Task: estimate the HSE06 result for a Na-for-Al substitution in chalcopyrite silver aluminium sulfide (site fraction 1/8).
Answer: calculated max. energy gap near EF 2.217 eV, calculated energy gap between occupied and unoccupied states 0.386 eV, M_tot per cell 2 μ_B and maximum atom-resolved spin moment 0.231 μ_B
Measurements on undoped AgAlS2 (I-42d) find a band gap of 3.13 eV (single crystal, room-temperature gap).

Task: estimate the HSE06 result for the (010) surface of Co2V2O7 [C2/m] (8.5 Å film).
Answer: calculated band gap 3.38 eV

Task: estimate the vdW-DF-cx result for a Ba-for-Rb substitution in trigonal Rb2LiCrBr6 (rubidium lithium chromium bromide) [No. 164] (site fraction 1/6).
Answer: M_tot per cell 10 μ_B and maximum atom-resolved spin moment 3.179 μ_B

Task: estimate the r2SCAN+rVV10 result for Ca2Cu3Zn [P63/mmc].
Answer: ΔHf -0.12 eV atom⁻¹

Task: estimate the PBEsol result for a neutral Ir monovacancy (site 2 of 2) in orthorhombic intermetallic Y5Ir2Pb [No. 69] (32-atom supercell, elemental reference states).
Answer: formation enthalpy 2.21 eV

Q: What does LDA give for the (110) surface of CaZn2Al2 [P4/nmm] (4.1 Å film)?
A: The density of states N(E) averaged over approximately EF ± 0.2 eV is 0.570 states/eV per atom.

Q: What does HSE06 give for an Ir-for-Pt substitution in L10 PtMn (site fraction 1/16)?
A: The M_tot per cell is 0.000 μ_B.

Q: What does r2SCAN+D3(BJ) give for a sheet of HfVSe3Te [Cm] (1 layer) (remark: doubtful: it includes the strain energy of another functional's geometry)?
A: The ΔHf is -0.94 eV atom⁻¹.